crystal  symmetry  case  experiment  theory  V/N [Å³ per atom]
B4N2AsP  Pm, #6  -  -  HSE06  9.0
GdVO4  P4/nbm, #125  -  GdVO4 (I41/amd): volume = 13.63 Å³/atom (diffraction)  CHGNet 0.3.0 (machine-learned potential)  12.5
BeCdO2  Pmn21, #31  -  -  M06-SX  10.2
MgZnSe2  R-3m, #166  biaxial ε∥ = +2%, (0001) plane  -  PET-MAD-S 1.6 (machine-learned potential)  20.3
Cs2Mg2SnTe4  C2/m, #12  -  -  r²SCAN  38.7
LiHg2AlSe4  I-4  +1% biaxial strain in the (110) plane  -  r²SCAN  26.3
CaZnSn  F-43m, #216  -  CaZnSn (P63mc): volume = 23.86 Å³/atom (diffraction)  HSE12  25.0
Cd3Se2Te  P3m1, #156  biaxial ε∥ = +3%, (0001) plane  -  WC  31.3
CaZrSb  P4/nmm  -  -  PET-OMat-S (machine-learned potential)  26.9
anatase (TiO2)  -  biaxial ε∥ = -0.8%, (001) plane  unstrained TiO2 (I41/amd): volume = 11.37 Å³/atom (298 K, diffraction)  PBEsol  11.3
Zn2CdS2Se  Cmc21, #36  -  -  PET-OMAD-S (machine-learned potential)  21.9
TaZnGa2  P4/mmm, #123  -  -  rev-vdW-DF2  15.5
Ca2LaTaO6  R-3  at 20 GPa  -  OFR2  12.6
Cd2HgZnSe3S  Pmm2  -  -  HSE06  26.6
Ga4AlSbAs4  R3m, #160  -  -  LDA  23.4
Ba2Tl2O5  Ima2  +1.2% biaxial strain in the (001) plane  unstrained Ba2Tl2O5 (Pnma): volume = 18.17 Å³/atom (diffraction)  r²SCAN  18.5
NaGaGeSeS3  P1, #1  -  -  HSE06  25.4
BaGaSiF  P4/nmm  -  -  r²SCAN  21.7
TaNb3AsBi3  Pmm2, #25  under uniaxial strain of -1.2% in the [010] direction  -  HSE06  21.2
MgZnO2  P4/mmm  3 + 3 superlattice  -  PET-OMat-S (machine-learned potential)  9.9
KIn2Cu3P2  R-3m, #166  -  -  HSE06  21.2
2H-TaS2  -  under uniaxial strain of -1.5% in the [1-100] direction  unstrained TaS2 (P63/mmc): volume = 19.18 Å³/atom (diffraction)  r2SCAN+D3(BJ)  19.1
Ti3SSe5  P3m1  -  -  rVV10  22.0
Y2La2O  P4/mmm, #123  -  -  AM05  24.8
NbW3Se7Te  P3m1, #156  -  -  HSE06+D3(BJ)  19.7
LiZrSe2  P-3m1, #164  under uniaxial strain of +0.75% in the [0001] direction  -  HSEsol  19.5
NaMgAs  P4/nmm, #129  -  volume = 23.18 Å³/atom (diffraction)  PET-OMat-S (machine-learned potential)  23.4
WRu2Ga  P4/mmm  -  -  r2SCAN+D3(BJ)-ATM+SOC  14.0
Ba2STe  R-3m, #166  -  -  PBEsol  36.6
Cd4SSe2Te  Cm, #8  -  -  HSE06  29.5
CdGePAs  I212121  -  -  r²SCAN  23.8
wurtz-stannite ZnCu2SiS4  -  -  volume = 18.26 Å³/atom (296 K, diffraction)  PBEsol  17.5